Computed values

MACE-MPA-0 (machine-learned potential) run on pyrochlore O7Sc2Si2 (space group Fd-3m, no. 227) finished: volume per atom = 9 Å³/atom [measured: O7Sc2Si2 (C2/m): volume 11.47 Å³/atom (diffraction)]
MS2 run on trigonal As2GaIn3Sb2 (space group P3m1, no. 156) finished: heat of formation = -0.1 eV atom⁻¹
r2SCAN run on tetragonal InGa4Bi5 intermetallic (space group I-4m2, no. 119), with the lattice vectors of InGa4Sb5 (remark: without LO-TO splitting) finished: ω_max(Γ) = 214 cm^-1
PBEsol run on SrRuO3 (space group I4/mcm), -0.5% biaxial strain in the (110) plane (remark: without LO-TO splitting) finished: ω_max(Γ) = 687 cm^-1
MN12-SX run on orthorhombic GePbSi4 (space group Imm2, no. 44) finished: calculated band gap = 0.5 eV
HSE06 run on tetragonal Mo4CuGa intermetallic (space group I422, no. 97), with the lattice vectors of Ta4CuGa finished: calculated band gap = 0.0 eV
PBEsol run on tetragonal Ti3RuZnCd intermetallic (space group I4/mmm, no. 139) finished: bulk modulus B0 = 141 GPa
MACE-MPA-0+D3(BJ) (machine-learned potential) run on monoclinic BrI2Mg3P (space group Pm, no. 6) finished: heat of formation = -1.1 eV atom⁻¹
r2SCAN run on Ca2MgPAs (space group Cmc21), +2.4% biaxial strain in the (010) plane finished: lowest q = 0 optical phonon frequency ν_opt (minus sign if imaginary) = 95.33 cm^-1, average electronic part of the relative permittivity = 7.415, mean long-wavelength refractive index = 2.723
LDA run on ZrTiCl6 (space group Fm-3m) (remark: not the ground state) finished: net spin moment = 0.2 μB/atom
PBEsol run on SbAsBi6 (space group R3m) finished: lowest q = 0 optical phonon frequency ν_opt (minus sign if imaginary) = 25.23 cm^-1
r2SCAN run on orthorhombic C3NNb2Ti2 (space group Cmmm, no. 65) finished: lattice parameter a = 6.226 Å, unit-cell edge length b = 8.773 Å, c lattice constant = 3.102 Å, mass density = 6.499 g/cm^3, ⟨dNN⟩ = 2.173 Å